{"compound": "orthorhombic La5Sb4Te", "space_group": "Immm, #71", "system": "(001) surface plane", "method": "r²SCAN", "work function [eV]": 2.8}
{"compound": "hexagonal IrMn3Nb2", "space_group": "P6_3/mmc, #194", "system": "(10-12) surface plane", "method": "r²SCAN", "work function [eV]": 4.1}
{"compound": "hexagonal Cu2Pd3Ba", "space_group": "P6/mmm, #191", "system": "(11-20) surface plane", "method": "r2SCAN+rVV10", "work function [eV]": 3.8}
{"compound": "Sc5Si6", "space_group": "Cmmm", "system": "(151) surface", "method": "r²SCAN", "work function [eV]": 4.1}
{"compound": "hexagonal SnInPt2", "space_group": "P6_3/mmc, #194", "system": "(11-20) surface plane", "method": "r²SCAN", "work function [eV]": 4.6}
{"compound": "rhombohedral Zr3O2", "space_group": "R-3c, #167", "system": "(0001) surface plane", "method": "GGA-PBEsol", "work function [eV]": 4.1}
{"compound": "TiTe3", "space_group": "P21/m", "system": "(10-1) surface", "method": "rev-vdW-DF2", "work function [eV]": 4.8}
{"compound": "tetragonal W2Hf", "space_group": "I4/mmm, #139", "system": "(110) surface plane", "method": "r²SCAN", "work function [eV]": 4.6}
{"compound": "orthorhombic Ti3S", "space_group": "Cmcm, #63", "system": "(010) surface plane", "method": "r²SCAN", "work function [eV]": 3.9}
{"compound": "tetragonal WNb4Si3", "space_group": "I4/mcm, #140", "system": "(100) surface plane", "method": "r²SCAN", "work function [eV]": 4.2}
{"compound": "orthorhombic InY2", "space_group": "Pnma, #62", "system": "(110) surface plane", "method": "r²SCAN", "work function [eV]": 3.3}
{"compound": "Ni5Pd7", "space_group": "C2/m", "system": "(30-2) surface", "method": "r²SCAN", "work function [eV]": 4.8}
{"compound": "rhombohedral Sn6ScTe8", "space_group": "R-3, #148", "system": "(0001) surface plane", "method": "r2SCAN+rVV10", "work function [eV]": 5.2}
{"compound": "SrAuIn", "space_group": "Pnma", "system": "(210) surface", "method": "r²SCAN", "work function [eV]": 3.1}
{"compound": "monoclinic Pt9Tb2Ge3", "space_group": "C2/c, #15", "system": "(31-1) surface plane", "method": "r²SCAN", "work function [eV]": 4.3}
{"compound": "tetragonal TiScP", "space_group": "P4/nmm, #129", "system": "(001) surface plane", "method": "r²SCAN", "work function [eV]": 2.4}
{"compound": "tetragonal Pb3Hg", "space_group": "P4/mmm, #123", "system": "(110) surface plane", "method": "r²SCAN", "work function [eV]": 4.0}
{"compound": "tetragonal AlTh2", "space_group": "I4/mcm, #140", "system": "(211) surface plane", "method": "r2SCAN+rVV10", "work function [eV]": 3.6}
{"compound": "tetragonal AgCuPr2", "space_group": "P4/mmm, #123", "system": "(102) surface plane", "method": "r²SCAN", "work function [eV]": 2.9}
{"compound": "hexagonal Ti3Zr4", "space_group": "P6_3/m, #176", "system": "(10-10) surface plane", "method": "r²SCAN", "work function [eV]": 3.2}
{"compound": "Fe4Rh3", "space_group": "C2/m", "system": "(311) surface", "method": "r²SCAN", "work function [eV]": 4.7}
{"compound": "orthorhombic In3Pd", "space_group": "Cmcm, #63", "system": "(131) surface plane", "method": "r²SCAN", "work function [eV]": 4.1}
{"compound": "AlB2-type Ga2Ba", "system": "(10-11) surface plane", "method": "r2SCAN+rVV10", "work function [eV]": 3.0}
{"compound": "Hf2GaSb3", "space_group": "P-4m2", "system": "(112) surface", "method": "r²SCAN", "work function [eV]": 4.5}
{"compound": "monoclinic NiFeSb4", "space_group": "P2_1/c, #14", "system": "(11-1) surface plane", "method": "r²SCAN", "work function [eV]": 4.6}
{"compound": "tetragonal NbZr4C4", "space_group": "I4/m, #87", "system": "(001) surface plane", "method": "GGA-PBEsol", "work function [eV]": 3.7}
{"compound": "tetragonal Cu2CeGe2", "space_group": "I4/mmm, #139", "system": "(103) surface plane", "method": "r²SCAN", "work function [eV]": 3.9}
{"compound": "triclinic Ni7Ta3", "space_group": "P-1, #2", "system": "(-321) surface plane, NM calculation", "method": "r²SCAN", "work function [eV]": 4.7}
{"compound": "tetragonal MoTa5", "space_group": "P4/mmm, #123", "system": "(102) surface plane", "method": "r²SCAN", "work function [eV]": 4.4}
{"compound": "1T-VSe2", "space_group": "P-3m1", "system": "(0001) surface", "method": "r²SCAN", "work function [eV]": 5.4, "experiment": "VSe2 (P-3m1): work function = 5 eV (film, 1 layer, 300 K, synchrotron photoemission)"}
{"compound": "trigonal Hf6CuN4", "space_group": "P-3m1, #164", "system": "(01-13) surface plane", "method": "r²SCAN", "work function [eV]": 3.2}
{"compound": "tetragonal Y2GeS", "space_group": "I4_1/amd, #141", "system": "(001) surface plane", "method": "r²SCAN", "work function [eV]": 3.8}